Simulation summary

Formula & Symmetry & System & measured & Method & Result \\
\hline
WCo$_3$ & #223 & - & - & r2SCAN meta-GGA & bulk elastic modulus 265 GPa \\
C$_8$H$_6$CrSe$_4$ & #2 & - & - & HSE06 hybrid DFT & calculated minimum direct energy gap 2.450 eV; directional harmonic mean hole mass ⟨1/m$_h$*⟩⁻¹ 1.796 m₀ \\
C18H24N2O4 & P-1 & at 2 GPa & C18H24N2O4 (P-1) at ambient pressure: volume 9.02 Å³/atom (93 K, diffraction) & r2SCAN+D3(BJ) & volume per atom 7.6 Å3/atom \\
Rb2CaMn2Te4 & C2/m & - & - & HSE06 hybrid DFT & calculated E$_{gap}$ 2.79 eV \\